ordered Mg₀.₂₅Hg₀.₂₅Zn₀.₅Se in P4̄m2, #115 was studied in PBEsol, where its cell volume per atom equals 25 Å³ per atom. Within PBEsol, BeMg₃TeS₃ in R3m, #160 is found to have a hole eff. mass (directional harmonic avg.) of 0.696 m₀, a Hill-averaged shear modulus G_H of 21.18 GPa, an isotropic Young's modulus in the Voigt–Reuss–Hill (VRH) scheme of 56.59 GPa, an elastic constant C11 of 89.52 GPa and an elastic constant C12 of 38.80 GPa. ZrNi₂Si₂ in I4/mmm, #139 (uniaxial strain ∥ [001]: +1.5%) was studied in PBEsol, where its D(E) averaged from about 0.2 eV below to about 0.2 eV above E_F equals 0.635 states/eV per atom, its ħω_p (directional average) equals 5.125 eV, its in-plane Drude plasma frequency equals 4.476 eV, its bare c-axis plasma frequency ω_p,c equals 6.223 eV, its direction-averaged ρλ equals 9.704 10⁻¹⁶ Ω m² and its ρ_0λ within the basal plane equals 11.63 10⁻¹⁶ Ω m². Within PET-MAD-S 1.6 (machine-learned potential), stannite Cu2ZnGeSe4 in I-42m (-1.2% uniaxial strain along [100]) is found to have a cell volume per atom of 22 Å³ per atom. Measurements on unstrained Cu2ZnGeSe4 (I-42m) find a volume of 21.73 Å³/atom (diffraction). CaZnBr₂ in R3̄m, #166 was studied in r²SCAN, where its mean clamped-ion dielectric constant equals 3.052, its directionally averaged long-wavelength refractive index equals 1.747 and its refractive index difference n_e − n_o equals -0.160. Within LAK, Ta₃Rh₅ in Cmmm, #65 (+1.6% biaxial strain in (001), no Poisson relaxation) is found to have a D(E) averaged from about 0.2 eV below to about 0.2 eV above E_F of 0.630 states/eV per atom. Within PET-OMat-S (machine-learned potential), hcp Co in P6₃/mmc, #194 (uniaxial strain ∥ [11̄00]: +1%) (remark: without LO-TO splitting) is found to have a highest phonon wavenumber at q = 0 (without LO–TO splitting) of 264 1/cm. In₂Ga₄PAs₅ in Pmm2, #25 (uniaxial strain ∥ [001]: -1.2%) was studied in HSE06, where its lattice constant a equals 4.103 Å, its unit-cell parameter b equals 12.30 Å, its unit-cell edge length c equals 5.732 Å, its mass density equals 5.246 g/cc, its average nearest-neighbor distance ⟨d_NN⟩ equals 2.455 Å and its shortest Ga–neighbor distance in the first coordination shell equals 2.374 Å. Within MACE-MPA-0 (machine-learned potential), V5Pb in Cmmm (remark: without LO-TO splitting) is found to have a highest phonon wavenumber at q = 0 (without LO–TO splitting) of 242 1/cm. Within r²SCAN, SrCuH3 in Cmc21 is found to have a hole eff. mass (directional harmonic avg.) of 0.507 m₀. CdBiP in I2₁2₁2₁, #24 was studied in vdW-DF3-opt1, where its D(E) averaged from about 0.2 eV below to about 0.2 eV above E_F equals 0.044 states/eV per atom. MgAl₂Se₄ in R3̄m, #166 was studied in vdW-DF3-opt2, where its cell volume per atom equals 24 Å³ per atom. Within r²SCAN, LuBi₂O₄Cl in P4/mmm, #123 is found to have a cell volume per atom of 16 Å³ per atom. Experiment gives LuBi2O4Cl (P4/mmm) a volume of 16.18 Å³/atom (diffraction). Ag₂InBS₄ in I4̄, #82 (+2% biaxial strain parallel to (001)) was studied in QSGW, where its calculated E_g^dir equals 2.861 eV. ordered In₀.₄Al₀.₆As₀.₄Sb₀.₆ in R3m, #160 was studied in evGW@r2SCAN (remark: doubtful: the result may have an error that comes from the set-up or the analysis), where its calculated E_g^dir equals 1.098 eV. Within r²SCAN, LiRhGa2 in Fm-3m (remark: doubtful: two programs disagree under PBEsol) is found to have a ρ(300 K) of 17 μΩ cm. CdO in Fm-3m (+1.2% biaxial strain in the (001) plane) was studied in SCAN, where its cell volume per atom equals 13 Å³ per atom. In experiments on unstrained CdO (Fm-3m), the volume is 12.94 Å³/atom (diffraction). Within SevenNet-0 (machine-learned potential), GeSi₃C₃Sn in Cm, #8 (-0.5% biaxial strain parallel to (010)) is found to have a cell volume per atom of 14 Å³ per atom. Within rMGGAC, Li₃TaS₄ in P4̄3m, #215 is found to have a hole eff. mass (directional harmonic avg.) of 2.186 m₀. Within r²SCAN, Rb₃AgTe in P6₃/m, #176 (remark: without LO-TO splitting) is found to have a highest phonon wavenumber at q = 0 (without LO–TO splitting) of 168 1/cm. Lu3GeSe2 in Immm was studied in PBEsol (remark: without LO-TO splitting), where its highest phonon wavenumber at q = 0 (without LO–TO splitting) equals 211 1/cm. Rb₄GaBr₅ in I4, #79 was studied in PBEsol, where its cell volume per atom equals 38 Å³ per atom. LaYCN₂O₂ in P3m1, #156 (external pressure of 5 GPa) was studied in HSE06, where its calculated E_g^dir equals 5.224 eV. Within LDA, Cd2SnPbPSb3 in P1 is found to have a formation energy of 0.0 eV/atom. ordered In₀.₆Al₀.₄P₀.₈As₀.₂ in R3m, #160 was studied in optB88-vdW, where its electron effective mass equals 0.10 m₀. Within r2SCAN+rVV10, SnBr₂ in C2/m, #12 (remark: without LO-TO splitting) is found to have a highest phonon wavenumber at q = 0 (without LO–TO splitting) of 166 1/cm. Within r²SCAN, SrNa2SiSSe3 in Cm is found to have a ⟨d_NN⟩ (Na site, 5-fold coordination) of 2.984 Å. MgSeO₄ in I4̄, #82 (+0.75% biaxial strain parallel to (001)) was studied in LDA, where its calculated electronic band gap equals 4.2 eV. Sc2CrN3 in I4/mmm (on the lattice of Sc2TiN3) was studied in r²SCAN, where its calculated electronic band gap equals 0.0 eV. Within LDA, cubic antiperovskite La₃AlN is found to have a D(E) averaged from about 0.2 eV below to about 0.2 eV above E_F of 0.571 states/eV per atom. Within r²SCAN, Cs2ScAlTe4 in C2 is found to have a softest optical mode frequency at q = 0 (negative if unstable) of 24.01 1/cm, a mean clamped-ion dielectric constant of 4.326 and a directionally averaged long-wavelength refractive index of 2.080. Within r²SCAN, Pd2Ni in I4/mmm (+1% uniaxial strain along [001]) is found to have a magnetic moment per atom of 0.5 μB per atom.